HSE06 gives Al₃Pt₂ (I4/mmm) (constrained to the Ru₂Al₃ lattice) an average DOS within approximately ±0.2 eV of the Fermi level of 0.195 states/eV per atom. r2SCAN predicts that L12 Ni₃Mn (Pm-3m) (ε_[110] = -1%, uniaxial) has a volume of 11.1 Å^3/atom. In experiments on unstrained Ni3Mn (Pm-3m), the volume is 11.60 Å³/atom (diffraction). HSE06 predicts that TaSn₃C (Pm-3m) has a volume of 19.6 Å^3/atom. HSE06 predicts that ordered Mg₀.₂Zn₀.₈Te (R-3m) has a calculated band-gap energy of 0.00 eV. mBEEF gives Ge₂Se₃ (R-3) an average DOS within approximately ±0.2 eV of the Fermi level of 0.355 states/eV per atom. PBEsol gives Zn5HgO6 (C2/m) a volume of 10.5 Å^3/atom. r2SCAN predicts that AlP (P42/mnm) (remark: without LO-TO splitting) has a highest phonon wavenumber at q = 0 (without LO–TO splitting) of 467 1/cm. r2SCAN gives half-Heusler RhHfAs (F-43m) a hole effective mass mh* harmonically averaged over directions of 0.248 m_e.